{"formula": "marcasite FeS2", "case": "uniaxial strain ε = +0.8% along [001]", "xc": "DFT (LDA)", "remark": "without LO-TO splitting", "top optical phonon [cm-1]": 493, "measured": "unstrained FeS2 (Pnnm): highest zone-centre phonon = 455 cm⁻¹ (Raman scattering)"}
{"formula": "Cu2 Ga1 O4 Sc1", "sg": "No. 164", "xc": "SevenNet-0+D3(BJ) (machine-learned potential)", "remark": "without LO-TO splitting", "top optical phonon [cm-1]": 723}
{"formula": "wurtzite InN", "xc": "GFN1-xTB (tight binding)", "remark": "without LO-TO splitting", "top optical phonon [cm-1]": 432, "measured": "InN (F-43m): highest zone-centre phonon = 457 cm⁻¹ (film, Raman scattering)"}
{"formula": "Ge1 O4 Si1", "sg": "No. 65", "case": "uniaxially strained by +2% along [001], zero transverse strain", "xc": "PET-OMat-S (machine-learned potential)", "remark": "without LO-TO splitting", "top optical phonon [cm-1]": 817}
{"formula": "Al2 S1 Se1", "sg": "No. 31", "xc": "DFT-PBE", "remark": "without LO-TO splitting", "top optical phonon [cm-1]": 458}
{"formula": "Sc2GaN3", "sg": "Immm", "xc": "PET-OMat-S (machine-learned potential)", "remark": "without LO-TO splitting", "top optical phonon [cm-1]": 583}
{"formula": "O8 W1 Zn6", "sg": "No. 225", "xc": "SevenNet-l3i5 (machine-learned potential)", "remark": "without LO-TO splitting", "top optical phonon [cm-1]": 614}
{"formula": "GeSiC2", "sg": "R3m", "case": "on the lattice of SnSiC2", "xc": "DFT-PBEsol", "remark": "without LO-TO splitting", "top optical phonon [cm-1]": 660}
{"formula": "calcite-type ScBO3", "case": "[0001], [1-100] shear strain component = +2.4%", "xc": "DFT-PBEsol", "remark": "doubtful: differences from other cells or methods may come from unequal k-meshes, smearings or other settings; without LO-TO splitting", "top optical phonon [cm-1]": 1217}
{"formula": "Al1 As5 Ga4", "sg": "No. 44", "xc": "GFN1-xTB (tight binding)", "remark": "without LO-TO splitting", "top optical phonon [cm-1]": 325}
{"formula": "Al3 P2 Sb1", "sg": "No. 156", "case": "lattice fixed to that of Ga3P2Sb", "xc": "DFT-PBE", "remark": "without LO-TO splitting", "top optical phonon [cm-1]": 424}
{"formula": "Co2 Ru1 Si6", "sg": "No. 71", "xc": "PET-OMat-S (machine-learned potential)", "remark": "without LO-TO splitting", "top optical phonon [cm-1]": 358}
{"formula": "Zn2STe", "sg": "P3m1", "xc": "DFT-PBEsol", "remark": "without LO-TO splitting", "top optical phonon [cm-1]": 309}
{"formula": "1T-PtSe2", "case": "uniaxial strain ε = -2% along [1-100]", "xc": "PBE+D3(BJ)", "remark": "without LO-TO splitting", "top optical phonon [cm-1]": 219}
{"formula": "Co1 Ni2 Pd1", "sg": "No. 119", "xc": "PET-OMat-S (machine-learned potential)", "remark": "without LO-TO splitting", "top optical phonon [cm-1]": 251}
{"formula": "Pb3Si", "sg": "P3m1", "xc": "PET-OMat-S (machine-learned potential)", "remark": "doubtful: it relaxed to a cell whose proportions differ from the given one's by over 8%; without LO-TO splitting", "top optical phonon [cm-1]": 266}